Computed values

lutetium orthotantalate (P21); MACE-MPA-0 (machine-learned potential) (remark: without LO-TO splitting); top zone-centre optical mode 776 1/cm
Pb2ZrTiO6 (Amm2), +0.75% biaxial strain in the (001) plane; SevenNet-0 (machine-learned potential); strain energy per atom 0.532 meV atom⁻¹; mean in-plane stress σ∥ (positive = tensile) 0.804 GPa
CsCl-type PdLi, +2% biaxial strain in the (001) plane; PBEsol; lowest zone-center optical phonon frequency (negative if imaginary) 376.9 1/cm
PtBrCl (Cc), +0.5% biaxial strain in the (010) plane; rev-vdW-DF2; volume per atom 25.4 Å3/atom
Li2 O6 W1 Zr1 (P4/m); r²SCAN+rVV10; lowest zone-center optical phonon frequency (negative if imaginary) -261.2 1/cm
NiAs-type MgTe (P63/mmc), +2% biaxial strain in the (10-10) plane, other dimensions held; PBEsol; strain energy per atom 7.120 meV atom⁻¹; mean in-plane stress σ∥ (positive = tensile) 2.138 GPa
Ba1 Ni1 S2 (P4/nmm), +2% uniaxial strain along [001], other dimensions held; PBEsol; theoretical band gap 0.00 eV
I1 Mg1 S2 Sc1 (I-4m2), +1.5% biaxial strain in the (001) plane; PET-MAD-S 1.6 (machine-learned potential); volume per atom 27.2 Å3/atom
O12 Re3 W1 (Pmm2); r²SCAN+rVV10 (remark: doubtful); near-Fermi-level density of states (DOS, window half-width ≈ 0.4 eV) 0.316 states/eV per atom
Ge4 Ir1 Pd2 Pt1 (Pm); PBEsol; avg. NN distance at the Ir site (6 neighbors) 2.523 Å
Fe6 Ge6 Zr1 (P6/mmm); PBE; volume per atom 13.9 Å3/atom; vs experiment: volume = 13.59 Å³/atom (diffraction)
SnSiGe2 (Pmm2); LDA; ΔHf 0.08 eV per atom
Al2 As3 In1 (P3m1); WC; volume per atom 24.5 Å3/atom
Co7 Pt1 Si4 (Pmm2); PBE; net spin moment 0.15 μB/atom
WNbS4 (P-6m2), -0.5% biaxial strain in the (0001) plane; GFN1-xTB (tight binding); volume per atom 16.6 Å3/atom
Co1 H2 O2 (P-3m1), -0.5% biaxial strain in the (0001) plane; rev-vdW-DF2; net spin moment 0.60 μB/atom
AgMnF3 (Pm-3m); MACE-MPA-0 (machine-learned potential) (remark: not the ground state); bulk modulus B 75 GPa
cubic ZrO2 (Fm-3m), at 10 GPa; GW (G0W0@LDA); theoretical band gap 5.06 eV; vs experiment: ZrO2 (cubic fluorite, Fm-3m) at ambient pressure: band gap = 5.8 eV (indirect)
Pb3 Se1 Sn2 Te4 (Cm); LDA; theoretical smallest direct gap 0.249 eV
Ba2 Mn1 Sb4 V1 (I-4m2); MACE-MPA-0 (machine-learned potential) (remark: not the ground state); ΔHf -0.46 eV per atom
Mn2 Pb1 Se1 Te2 (Imm2), on the lattice of PbMg2SeTe2; PBEsol; net spin moment 1.67 μB/atom
SnSi5 (C2/m), +1.5% biaxial strain in the (100) plane; LDA; d_max from Si to its first coordination shell 2.582 Å; strain perpendicular to the (100) plane -0.757 %
Cd3In2GeO8 (Cm), -1% uniaxial strain along [100]; MACE-MPA-0 (machine-learned potential); strain energy per atom 0.613 meV atom⁻¹; σ (uniaxial, tension positive) -1.377 GPa
Mg1 O2 Sn1 (Imma); SCAN (remark: doubtful); harmonic average of the effective mass of holes over crystal directions 1.039 m₀